Simulation summary

* Hg₇Se₅Te₂ (#160): MACE-MPA-0 (machine-learned potential) atomic volume 32.8 Å3/atom
* Ni₃PtCu₄ (#10): DFT-r2SCAN atomic volume 11.7 Å3/atom
* OsCl4 (Cmmm): r²SCAN+D3(BJ) atomic volume 23.5 Å3/atom
* Pd5Mn2Sb (I4/mmm): DFT-r2SCAN atomic volume 15.5 Å3/atom
* Sc₂Ti₂BiSb (#107): DFT-PBEsol atomic volume 20.8 Å3/atom
* Ti₂Ni₇ (#69): DFT-PBEsol atomic volume 11.5 Å3/atom
* WRu₂Zn (#225): DFT-r2SCAN atomic volume 14.0 Å3/atom
* Nb2Rh2TlSb (I-42d): DFT-PBEsol atomic volume 19.3 Å3/atom
* ZrCrIr6 (P4/mmm): DFT-r2SCAN atomic volume 14.8 Å3/atom
* tetrabromogermane (#121), under an applied pressure of 1.5 GPa: HSE06+D3 atomic volume 31.9 Å3/atom; vs measured: GeBr4 (P21/c) at ambient pressure: volume = 34.68 Å³/atom (93 K, diffraction)
* CaAu₄Bi₄ (#87): DFT-PBEsol atomic volume 26.0 Å3/atom
* A15 triniobium aluminide (#223), [001] axis strained uniaxially by -1.5%: DFT-HSE06 atomic volume 17.2 Å3/atom
* Na3LiO4 (Amm2): r²SCAN+D4 (remark: doubtful: it relaxed to a cell whose proportions differ from the given one's by over 8%) atomic volume 13.1 Å3/atom
* hexagonal tungsten silicide (#180): vdW-DF3-opt1 atomic volume 13.5 Å3/atom; vs measured: WSi2 (I4/mmm): volume = 13.48 Å³/atom (diffraction)
* Li₂TaNbO₆ (#44): DFT-HSE06 atomic volume 12.3 Å3/atom
* ScRhGe (#189), [112̄0] axis strained uniaxially by +0.8%: r²SCAN+rVV10 atomic volume 16.3 Å3/atom